Computed values

Formula & Symmetry & Functional & Result & observed \\
\hline
Ge$_{3}$MgO$_{4}$ & Amm2 & rev-vdW-DF2 & D$_{calc}$ 4.338 g cm⁻³; average nearest-neighbor distance 1.991 Å; unit cell dimension a 3.988 Å; unit-cell edge length b 6.735 Å; lattice parameter c 8.728 Å; average Ge-site bond length (4 nearest neighbors) 2.081 Å & - \\
Hg$_{2}$O$_{4}$W & C2/c & r2SCAN+rVV10 & D$_{calc}$ 9.568 g cm⁻³; average nearest-neighbor distance 1.936 Å; unit cell dimension a 8.729 Å; unit-cell edge length b 11.46 Å; lattice parameter c 4.928 Å; interaxial angle β in the conventional cell 114.0 deg & a = 8.73, b = 11.476, c = 4.932 Å (diffraction cell quoted from ICSD 90085, on the paper's own axes) \\